Calculated properties

| compound | space group | system | functional | remark | calculated Eg [eV] | lab value |
|---|---|---|---|---|---|---|
| NaBiSSe | #160 | - | HSE06@PBE | - | 1.88 | - |
| HfZrSe6 | Pm | - | DFT-LDA | - | 0.00 | - |
| Sc2InGaO6 | #146 | - | HSE | - | 5.01 | - |
| (11-20) AlBiO3 surface | #148 | 5.0 Å thin film | HSE03 | - | 3.77 | - |
| (11-20) MgCdSSe surface | #156 | 6.3 Å thin film | HSE06@PBE | - | 3.36 | - |
| RbO3Cl | #160 | - | GW (G₀W₀@PBEsol) | - | 8.46 | - |
| NdOI | P4/nmm | sheet, 1 layer | r2SCAN+D3(BJ) | - | 1.64 | - |
| (100) ordered Cd0.8Hg0.2Te surface | #44 | 9.2 Å thin film | r²SCAN | - | 1.66 | bulk Cd0.8Hg0.2Te (alloy, F-43m): band gap = 1.05 eV (300 K, optical transmission) |
| (111) Ba2Si surface | #225 | 13.9 Å thin film | HSE | - | 0.54 | - |
| IrNiGe2 | P21/m | (010) surface, 7.2 Å film | GGA-PBE | - | 0.00 | - |
| HfZrSe2Te2 | #6 | nanosheet, 3-layer slab | DFT-LDA | - | 0.00 | - |
| ordered ZnS0.5Se0.5 | #156 | - | RPBE | - | 1.56 | - |
| WMoS2Se2 | Pm | sheet, 2 layers | DFT-LDA | - | 0.78 | WMoS2Se2 (alloy, P63/mmc): optical gap = 1.74 eV (nanostructure, UV-Vis absorbance) |
| (111) Cu2O surface | #224 | 5.0 Å thin film | GGA-PBE | - | 0.79 | bulk Cu2O (cuprite, Pn-3m): band gap = 2.17 eV (single crystal, 1.2 K, optical absorption) |
| LiAlS2 | #160 | - | HSE | - | 2.65 | - |
| (11-20) Ni4InSb surface | #187 | 8.6 Å thin film | DFT-LDA | - | 0.00 | - |
| (001) m-ZrO2 surface | - | 10.4 Å thin film | GGA-PBEsol | - | 3.53 | bulk ZrO2 (P21/c): band gap = 5.5 eV |
| Al3InPAs2Sb | #25 | - | GGA-PBE | - | 0.81 | - |
| Cd2Al4S7O | #160 | - | PBE0@PBE | - | 2.54 | - |
| (11-20) GaAlNP surface | #156 | 5.2 Å thin film | RPBE | - | 1.39 | - |
| quartz (SiO2) | #152 | - | HSE06@PBE | - | 7.67 | band gap = 9.0 eV (quartz, approximate) |
| (11-20) A7 Sb surface | - | 6.6 Å thin film | GGA-PBEsol | - | 0.27 | bulk Sb (amorphous): band gap = 0.1 eV |
| LaCu2In | - | film, in (110) orientation,, thickness of about 7 Å, with substitution of the outermost In by Sc | GGA-PBEsol | - | 0.00 | - |
| CsPbBr2Cl | #123 | - | GGA-PBE | - | 1.83 | CsPbBr2Cl (alloy, Pnma): band gap = 2.59 eV |
| BiSbS3 | #8 | nanosheet, 1 ML | HSE06@PBE | - | 1.80 | - |
| Al3P2As | #31 | - | HSE06@PBE | - | 1.99 | - |
| (010) H-LaBO3 surface | #11 | 7.7 Å thin film | PBE0@PBE | doubtful | 6.86 | - |
| GeSi2N4 | P21/m | (010) surface, 7.4 Å film | HSE | - | 2.30 | - |
| 2H-CuGaO2 | P63/mmc | (11-20) surface, 4.5 Å film | HSEsol | - | 2.00 | bulk CuGaO2 (delafossite): optical gap = 3.6 eV (direct absorption edge) |
| (100) ZnSiO3 surface | #12 | 5.9 Å thin film | DFT-LDA | - | 3.00 | - |
| (11-20) ordered Ga0.2Al0.8P surface | #160 | 3.9 Å thin film | HSE03 | - | 2.70 | - |
| chalcopyrite AgGaSe2 | I-42d | - | HSE06@PBE | - | 1.09 | band gap = 1.82 eV (chalcopyrite) |